DFT results

Formula	Symmetry	Case	Functional	Result	experimental value
Ba2OTe	P4/nmm	-1% biaxial strain in the (001) plane	SCAN0	calculated band gap 3.5 eV	unstrained Ba2OTe (P4/nmm): optical gap = 3.0 eV (approximate value)
alpha-AuTi	-	-1% biaxial strain in the (001) plane	DFT (r2SCAN)	lattice constant a 3.294 Å; lattice constant c 6.172 Å; density 12.14 g/cm³; mean distance to the nearest neighbour 2.714 Å; shortest distance from Ti to its first shell of neighbours 2.714 Å; longest distance from Ti to its first shell of neighbours 3.294 Å	unstrained AuTi (P4/nmm): a = 3.335, c = 6.028 Å